Calculated properties

With HSE06, we obtain for Ba₃Ge₂Se₇ (#14) a calculated Eg (direct) of 2.68 eV and a bandgap calculated with spin–orbit coupling (SOC) of 2.53 eV. Calculations on Sr₂SiSe₄ (#14) with HSE06 yield a calculated Eg (direct) of 3.25 eV. With HSE06, we obtain for Pb3SnTe4 (P4/mmm) a calculated Eg (direct) of 0.67 eV and a bandgap calculated with spin–orbit coupling (SOC) of 0.00 eV. With PBE0, we obtain for Sr₃LaMg₈(PO₄)₈ (#143) a calculated Eg (direct) of 2.48 eV, a calculated density of 3.10 g cm⁻³ and an E_hull (compound itself excluded from the hull) of 58 meV/atom. Calculations on CdZn₃Te₄ (#160) with HSE06 yield a calculated Eg (direct) of 1.88 eV and a bandgap calculated with spin–orbit coupling (SOC) of 1.57 eV. Calculations on Dy2MgZrO6 (P21/c) with HSE06 (remark: 4f levels left out) yield a calculated Eg (direct) of 6.36 eV. Calculations on BiTeSe (#14) with HSE06 yield a calculated Eg (direct) of 0.78 eV and a bandgap calculated with spin–orbit coupling (SOC) of 0.00 eV. Calculations on TlCaHfF₇ (#63) with HSE06 yield a calculated Eg (direct) of 6.77 eV. Experiment gives Ba3V2O8 (R-3m) a band gap of 3.57 eV (powder, UV-vis diffuse reflectance) and a density of 5.14 g/cm³ (hexagonal, 298 K). With HSE06, we obtain for gurimite (Ba₃V₂O₈) a calculated Eg (direct) of 5.64 eV, a calculated density of 5.15 g cm⁻³ and an E_hull (compound itself excluded from the hull) of -124 meV/atom. Experimentally, Bi4O7 (P-1) has a band gap of 1.82 eV (powder, UV-vis diffuse reflectance) and a band gap of 1.89 eV (optical gap quoted from earlier work). With HSE06, we obtain for Bi₄O₇ (#2) a calculated Eg (direct) of 2.31 eV and a bandgap calculated with spin–orbit coupling (SOC) of 2.12 eV. With HSE06, we obtain for LiWO₂(PO₄) (#33) a calculated Eg (direct) of 4.91 eV. With HSE06, we obtain for NbO(AsO₄) (#85) a calculated Eg (direct) of 4.97 eV and a bandgap calculated with spin–orbit coupling (SOC) of 4.74 eV.